Simulation summary

WC gives chalcopyrite silver selenogallate (I-42d) a mean atomic volume of 24.5 Å³ per atom. As measured, it has a volume of 24.26 Å³/atom (diffraction).
PET-OMat-S (machine-learned potential) predicts that LiCu2Ni (P4/mmm) has a mean atomic volume of 11.4 Å³ per atom.
DFT-PBEsol predicts that Cd3Hg2Zn3S8 (P3m1) has a mean atomic volume of 22.7 Å³ per atom.
r2SCAN+rVV10 predicts that ScNi (Pm-3m) has a mean atomic volume of 15.4 Å³ per atom. Experimentally, it has a volume of 15.94 Å³/atom (diffraction).
HSE06+D3(BJ) gives HfV2S4Se2 (P-3m1) a mean atomic volume of 19.1 Å³ per atom.
DFT-r2SCAN predicts that tin(IV) oxide (Pbca) has a mean atomic volume of 10.9 Å³ per atom. Experimentally, SnO2 (P42/mnm) has a volume of 11.92 Å³/atom (diffraction).
HSE12s gives HfNb2Mo3 (Amm2) a mean atomic volume of 17.0 Å³ per atom.
HSE03 gives Ba3PtAu2Sb3 (R32) a mean atomic volume of 31.0 Å³ per atom.
DFT-PBEsol gives Cd4ZnS4Se (R3m) ((0001) in-plane biaxial strain of +2.4%) a mean atomic volume of 24.9 Å³ per atom.
DFT-HSE06 predicts that K2CaH3F (Immm) (-1% biaxial strain in the (001) plane) has a mean atomic volume of 19.3 Å³ per atom.
LAK gives ordered LiMg0.5Zn0.5 (Fm-3m) a mean atomic volume of 16.7 Å³ per atom.
r2SCAN+SOC predicts that La2YTi (Pmmm) has a mean atomic volume of 30.3 Å³ per atom.
DFT-PBEsol predicts that Sr2Cd4AlInSi2 (C2) (at a pressure of 0.5 GPa) has a mean atomic volume of 22.9 Å³ per atom.
DFT-r2SCAN gives Ba3SnS4O (R3m) a mean atomic volume of 30.6 Å³ per atom.
PET-OMAD-S (machine-learned potential) predicts that CsRbMg2As2 (P4mm) has a mean atomic volume of 29.2 Å³ per atom.
SCAN+rVV10 predicts that ScZrV2Sb2 (I4mm) has a mean atomic volume of 19.1 Å³ per atom.